Simulation summary

At the BLYP level, Cs2HfVBr6 in P-3m1 shows a net magnetic moment of 0.10 μB per atom.
According to r2SCAN, GeSn2N4 in P21/m (uniaxial [001] strain of +3%) has a calculated band gap of 0.86 eV.
At the PBE level, antifluorite Na2S in Fm-3m (-0.8% (001) biaxial strain) shows a calculated smallest direct gap of 2.499 eV.
According to r2SCAN, β-NiAl (uniaxial [111] strain of +2%) has a density of states within about 0.2 eV of the Fermi level of 0.395 states/eV per atom and a mean Fermi velocity of 7.466 10⁵ m/s.
At the PW91 level, GaAlN2 in P3m1 (remark: doubtful: it includes the strain energy of another functional's geometry) shows an energy relative to the Pmn21 structure of 3.65 meV/atom.
According to PBEsol, Cd2Zn6S6TeSe in Pm (+3% (100) biaxial strain) has a lattice constant a of 6.684 Å, a lattice constant b of 4.072 Å, a lattice constant c of 13.62 Å, a density of 4.629 g/cm³, a mean distance to the nearest neighbour of 2.396 Å and a shortest distance from Te to its first shell of neighbours of 2.566 Å.
According to PBE, Ti2GeO6 in C2 (remark: without LO-TO splitting) has a highest zone-center phonon frequency of 932 cm⁻¹.
At the SevenNet-l3i5+D3(BJ) (machine-learned potential) level, In4Ga3As7 in R3m (-1% (0001) biaxial strain) shows an energy relative to the unstrained cell of 1.707 meV/atom and a mean in-plane stress, positive in tension of -1.062 GPa.
According to PET-OMat-S (machine-learned potential), W7Co in Im-3m has a shear modulus (Hill average) of 121.9 GPa, a Young's modulus (Hill average) of 318.5 GPa, an elastic constant C11 of 399.6 GPa, an elastic constant C12 of 211.4 GPa, an elastic constant C44 of 144.9 GPa and a Poisson's ratio (Hill average) of 0.306.
At the PBEsol level, Ru2NiCu2 in Immm (on the lattice of Co2NiCu2) shows a density of states within about 0.2 eV of the Fermi level of 0.654 states/eV per atom.
At the optB88-vdW level, ZrO2 in C2/m (cell parameters taken from TiO2) (remark: doubtful: a control may not isolate what it is meant to, or may not be quite as described) shows a calculated smallest direct gap of 3.760 eV. In the lab, unstrained ZrO2 (monoclinic, P21/c) shows a smallest direct gap of 5.3 eV (electron energy loss spectroscopy).
At the GFN1-xTB (tight binding) level, TiPt2Se6 in P-3m1 (uniaxial [1-100] strain of -1.2%) shows a volume of 18.6 Å³ per atom.
According to r2SCAN, InGaO3 in C2/m (under an applied pressure of 16 GPa) has a volume of 10.5 Å³ per atom. When InGaO3 (P63/mmc) at ambient pressure is measured, the volume is 11.42 Å³/atom (diffraction).
According to r2SCAN, Ca2H3AsO6 in P-62m has a formation energy of -1.76 eV per atom.
At the SevenNet-l3i5 (machine-learned potential) level, Cs2LiOs2O6 in R-3 (remark: doubtful: it relaxed to a cell whose proportions differ from the given one's by over 8%) shows an elastic constant C11 of 13.13 GPa, an elastic constant C12 of 14.60 GPa, an elastic constant C13 of 0.17 GPa, an elastic constant C33 of 0.40 GPa and an elastic constant C44 of -0.14 GPa.
According to PBEsol, HgTe in P6422 has a lowest optical phonon at the zone centre (negative if imaginary) of -30.25 cm⁻¹.
At the PET-OMat-S (machine-learned potential) level, Mg3ZnS4 in C2/m (-1.2% (010) biaxial strain) shows a volume of 17.3 Å³ per atom.
At the r2SCAN level, TaSiC2 in P63mc shows a density of states within about 0.2 eV of the Fermi level of 0.325 states/eV per atom.
According to WC, Mg5Se2Te3 in Cm has a mean electron effective mass of 0.17 electron masses.
According to PBEsol, InAuTe in P63/mmc has a shear modulus (Hill average) of 10.27 GPa, a Young's modulus (Hill average) of 28.32 GPa, a Poisson's ratio (Hill average) of 0.379, a longitudinal speed of sound in a polycrystal of 2.398 km/s, a transverse speed of sound in a polycrystal of 1.060 km/s and an elastic Debye temperature of 119.3 K.
According to HSE06, VMoSe3S in P3m1 (under an applied pressure of 3 GPa) has a largest spin moment on one atom of 1.090 μB.
At the LAK level, ScAlN2 in Cm (uniaxial [001] strain of +1.5%) (remark: doubtful) shows a hole mass (harmonic mean over directions) of 2.208 m_e.
At the PBEsol level, Y3Sc4GaN8 in Pmmm (+2% uniaxial strain along [100], other dimensions held) shows a mean distance to the nearest neighbour of 2.264 Å, a shortest distance from N to its first shell of neighbours of 2.217 Å and a longest distance from N to its first shell of neighbours of 2.395 Å.
According to HSE06+D3(BJ), a 2D form of SrBi2Se4 has an electron affinity of 4.75 eV.
According to PBE+D3(BJ), WMoS2Se2 in P3m1 (under an applied pressure of 1 GPa) has a volume of 18.2 Å³ per atom.
At the PBEsol level, KAlTe2 in I4/mcm (+2% (001) biaxial strain) shows a lattice constant a of 8.675 Å, a lattice constant c of 6.864 Å, a density of 4.131 g/cm³, a mean distance to the nearest neighbour of 2.849 Å, a shortest distance from Al to its first shell of neighbours of 2.655 Å and a longest distance from Al to its first shell of neighbours of 2.655 Å.
According to SCAN, Au in Fm-3m has a density of states within about 0.2 eV of the Fermi level of 0.274 states/eV per atom, a mean Fermi velocity of 13.91 10⁵ m/s, a shear modulus (Hill average) of 14.16 GPa, a Young's modulus (Hill average) of 41.32 GPa, an elastic constant C11 of 179.3 GPa and an elastic constant C12 of 162.1 GPa. As measured, it has a shear modulus of 28.5 GPa (polycrystal, hard-drawn), a Young's modulus of 77 GPa (298 K, commercially pure), a C11 of 186 GPa (single crystal, 298 K, adiabatic) and a C12 of 157 GPa (single crystal, 298 K, adiabatic).
At the PBE level, a sheet of CrCl3 (+3% biaxial strain in its plane) (remark: without LO-TO splitting) shows a highest zone-center phonon frequency of 369 cm⁻¹.
According to RPBE, HfZr3Ti2N6 in Cm has a calculated band gap of 0.00 eV.
According to PET-OMAD-S (machine-learned potential), HfSi2N4 in Cc has a formation energy of -1.27 eV per atom.
At the PBEsol level, beta-CuCl shows a bulk modulus of 62 GPa. When CuCl (sphalerite, F-43m) is measured, the bulk modulus is 39.3 GPa.
According to GFN1-xTB (tight binding), GeSi11 in P3m1 has a mean electron effective mass of 0.37 electron masses.